First-principles data

LDA run on tetragonal Co6ZnGeC2 (P4/mmm) finished: density = 8.785 g/cm^3, mean nearest-neighbour distance = 1.966 angstrom, length of lattice vector a = 3.648 angstrom, c-axis length = 7.322 angstrom, average distance from the Co site to its 2 nearest neighbors = 1.830 angstrom
PW91 run on tetragonal LiLaP2O7 (I-4m2) finished: average volume per atom = 11 Å³/atom
PET-OMat-S (machine-learned potential) run on hexagonal HfZrWC (P-6m2), -2% [0001] uniaxial strain finished: average volume per atom = 16 Å³/atom
PBE run on LuGaAlN3 (Imm2) finished: density = 8.106 g/cm^3, mean nearest-neighbour distance = 2.096 angstrom, length of lattice vector a = 3.075 angstrom, lattice parameter b = 4.541 angstrom, c-axis length = 9.203 angstrom, average distance from the Lu site to its 6 nearest neighbors = 2.279 angstrom
rSCAN run on fluorite-type silicon(IV) oxide (remark: doubtful: it includes the strain energy of another functional's geometry) finished: E_form = -1.7 eV/atom [experiment: SiO2 (chalcedony, P3121): formation enthalpy = -909.1 kJ/mol (298 K, derived from solubility measurements)]
EAM (force field) run on rhombohedral AlCu (R-3m), (10-10) in-plane biaxial strain of +0.5% finished: average volume per atom = 13 Å³/atom [experiment: unstrained AlCu (C2/m): volume = 14.03 Å³/atom (diffraction)]
PBE run on CuGaO2 (R3m) finished: E_form = -1.1 eV/atom
SevenNet-l3i5 (machine-learned potential) run on Pb6HgZnTe8 (P2/m) finished: E_form = -0.3 eV/atom